formula	symmetry	system	theory	remark	average volume per atom [A^3/atom]	measured
trigonal V3NbAl2N2	P3m1	-	PET-OMat-S (machine-learned potential)	-	13	-
tetragonal BiOBr	-	-	HSE06+D3	-	22	volume = 20.64 Å³/atom (diffraction)
tetragonal Ga3PAs2	I-4m2	-	r2SCAN+D3(BJ)	-	22	-
Ta3Si4Ge2	C2	-	DFT (PBEsol)	-	15	-
B20 CrGe	-	+1.5% uniaxial deformation along [111]	hybrid DFT (HSE06)	-	16	-
orthorhombic Cs2ZnSi	Cmcm	-2% (001) biaxial strain	DFT (r2SCAN)	-	37	-
triclinic C8H24N6NiO4	P-1	-	r2SCAN+rVV10	-	8	volume = 8.43 Å³/atom (296 K, diffraction)
triclinic C10H8Cl2CuI2N2	P-1	+1% uniaxial deformation along [100]	rVV10	-	13	unstrained C10H8Cl2CuI2N2 (P-1): volume = 13.66 Å³/atom (120 K, diffraction)
VCd3	Pm-3m	-	DFT (PBEsol)	not the ground state; doubtful: the cells may be in different spin or electronic states, so their differences needn't come from the stated change	19	-
trigonal BaBe2ZnB2O6F2	P-3	-	hybrid DFT (HSE06)	-	10	-
orthorhombic Co3Ru3Al5Ge	Cmm2	-	MACE-MPA-0 (machine-learned potential)	-	13	-
rhombohedral CoCr2TiSe6	R3	-	DFT (PBEsol)	-	18	-
hexagonal perovskite BaNiO3	-	+1% (0001) biaxial strain	hybrid DFT (HSE06)	-	13	unstrained BaNiO3 (P63/mmc): volume = 13.20 Å³/atom (diffraction)
monoclinic CI3F3Ge	C2/m	-	r2SCAN+D3(BJ)	-	30	-
orthorhombic BeHg3TeS3	Amm2	-	DFT (PBEsol)	-	24	-
cubic PdGe	F-43m	-	optB88-vdW	-	23	PdGe (Pnma): volume = 15.75 Å³/atom (diffraction)
trigonal TiPtSe2Te2	P-3m1	-	r2SCAN+rVV10	-	24	-
hexagonal LiIO3	P63	+2% uniaxial deformation along [0001]	DFT (PBEsol)	-	13	unstrained LiIO3 (P63): volume = 13.44 Å³/atom (diffraction)
cubic K2CoF6	Fm-3m	-	CHGNet 0.3.0 (machine-learned potential)	-	16	-
tetragonal K5AgO2Se	P4/mmm	-	PET-MAD-S 1.6 (machine-learned potential)	-	28	-
SnMgS2	I-42d	-	PET-MAD-S 1.6 (machine-learned potential)	-	28	-
monoclinic Lu2ScAlO6	C2/m	-	DFT (PBEsol)	-	11	-
tetragonal Mn2AgAl3	P4/mmm	-3% uniaxial deformation along [001]	PET-OMat-S (machine-learned potential)	-	14	-
tetragonal Cd6LaSc	P4/mmm	-	PET-OMAD-S (machine-learned potential)	-	22	-